Formula & Symmetry & System & lab value & Method & Remark & Result \\
\hline
YO & R-3m & neutral Y vacancy (6-fold site), 28-atom cell & - & DFT-HSE06 & - & calculated gap between filled and empty levels 0.000 eV \\
Sn6S2SeTe3 & C2/m & - & - & DFT-PBEsol & - & volume 28 Å³/atom \\
Sc3Te2S2 & C2/m & - & - & PET-OMat-S (machine-learned potential) & - & bulk modulus 55 GPa \\
CuTiZr2 & - & (110) surface slab, thickness ≈ 11 Å, Au substituted for the outermost Cu & - & DFT (LDA) & - & work function 4.2 eV \\
La8SiBi5 & I-4 & neutral He interstitial, 28-atom supercell, elemental reference states & - & DFT-PBEsol & - & formation energy 0.9 eV \\
Ti2NbIn & P4/mmm & neutral In-on-Nb antisite, 32-atom cell, from the pure elements & - & r2SCAN+D3(BJ)-ATM+SOC & - & formation energy -0.3 eV \\
InPd4La2Si3 & P-4m2 & neutral La vacancy, 30 atoms per supercell & - & DFT-r2SCAN & - & density of states within about 0.4 eV of the Fermi level 0.517 states/eV per atom \\
Zr2Hf2N3 & C2/m & - & - & DFT-PBEsol & - & formation energy -1.7 eV/atom \\
Ga3Al2P2As3 & Cm & - & - & DFT-HSE06 & - & calculated widest gap near the Fermi level 2.094 eV; calculated gap between filled and empty levels 2.094 eV \\
Bi2FeMgO6 & R3 & Li replacing Mg, 1-in-4 replacement & - & DFT (LDA) & doubtful: it includes the strain energy of another functional's geometry & substitution energy 0.2 eV \\
Al2PAs & R-3m & - & - & DFT (LDA) & - & density of states within about 0.2 eV of the Fermi level 0.332 states/eV per atom \\
V2MgCl6 & C2/m & two-dimensional (2D) nanosheet, 1-layer-thick film & - & HSE12 & not the ground state & electron effective mass 0.88 m_e \\
Ga6Cu4La & P-6m2 & neutral Ga vacancy (12-fold site), 33 atoms per supercell & - & BEEF-vdW & - & density of states within about 0.4 eV of the Fermi level 0.332 states/eV per atom \\
NbTa2C3 & P-3m1 & neutral C vacancy (site 3 of 3), 48-atom supercell, elemental reference states & - & DFT-r2SCAN & doubtful & formation energy 0.7 eV \\
sodium tungstate (Na2WO4) & R-3 & - & Na2WO4 (Fd-3m): refractive index = 1.679 (powder, at 589 nm, grain immersion) & DFT-r2SCAN & - & mean electronic relative permittivity 2.260; long-wavelength refractive index (mean over directions) 1.503; birefringence (extraordinary less ordinary index) 0.003 \\
In6NPAs4 & Pm & neutral As vacancy (site 2 of 4), 24 atoms per supercell & - & DFT-r2SCAN & - & mean outward shift of the defect site's first shell of neighbours -0.162 Å; largest shift of a host atom 0.681 Å \\
Al4CuNiCo2 & P4mm & Ir replacing Co (site 2 of 2), 1-in-8 replacement & - & AM05 & - & density of states within about 0.4 eV of the Fermi level 0.394 states/eV per atom; spin polarisation near the Fermi level 0.52 %; net spin moment of the cell 0.107 μB; largest spin moment on one atom 0.039 μB \\
PdRhLaSi2 & I-4m2 & (100) surface plane, d_slab = 4.1 Å & - & DFT-HSE06 & - & work function 3.8 eV \\
Cu4PdSb & F-43m & neutral N interstitial, 24 atoms per supercell & - & HLE17 & - & density of states within about 0.4 eV of the Fermi level 0.286 states/eV per atom \\
Ni5Pt2Mn3 & Pmmm & - & - & DFT-PBEsol & without LO-TO splitting & highest zone-center phonon 291 cm-1 \\
BiPbPO5 & P-1 & - & - & DFT-HSE06 & - & lattice constant a 5.987 Å; lattice constant b 6.994 Å; lattice constant c 7.015 Å; density 6.983 g/cm³; mean distance to the nearest neighbour 1.788 Å; mean distance from P to its 4 nearest neighbours 1.542 Å \\
TiTa2NiAl8 & Fmmm & - & - & DFT-r2SCAN & - & volume 15 Å³/atom \\
YLiS2 & I41/amd & - & - & DFT-PBEsol & - & density 3.350 g/cm³; mean distance to the nearest neighbour 2.690 Å; lattice constant a 5.379 Å; lattice constant c 10.96 Å; mean distance from Y to its 6 nearest neighbours 2.692 Å \\
Ir2LaB2C & I4/mmm & (100) surface plane, d_slab = 3.8 Å & - & vdW-DF-cx & doubtful: it includes the strain energy of another functional's geometry & surface energy 2.6 J/m2 \\
potassium trifluorostannate(II) (KSnF3) & R-3 & (10-11) surface plane, d_slab = 10.7 Å & - & DFT-PBEsol & - & surface energy 0.3 J/m2 \\
Al4ZnNi & I41/amd & - & - & DFT-PBEsol & - & density of states within about 0.4 eV of the Fermi level 0.304 states/eV per atom; shear modulus (Hill average) 53.53 GPa; Young's modulus (Hill average) 136.1 GPa; elastic constant C11 146.9 GPa; elastic constant C12 76.09 GPa; elastic constant C13 69.64 GPa \\
WMo2C3 & P-62m & neutral B interstitial, 36-atom cell & - & DFT-r2SCAN & - & largest shift of a host atom 0.062 Å \\
MgAuIn & - & (110) film, about 9 Å thick, with Hg for the outermost Au & - & optB88-vdW & - & work function 4.3 eV \\
W2NbS3Se3 & P3m1 & Sb replacing Nb, 1-in-4 replacement & - & rVV10 & - & substitution energy 4.4 eV \\
Au8Zn2Sn & C2/m & - & - & optB88-vdW & - & calculated band gap 0.0 eV \\
In6AgBa & P4/mmm & neutral Ba vacancy, 32 atoms per supercell & - & DFT-PBEsol & - & density of states within about 0.4 eV of the Fermi level 0.352 states/eV per atom \\
GaInAl2TeSeS2 & Pm & - & - & DFT-HSE06 & - & calculated band gap 2.2 eV \\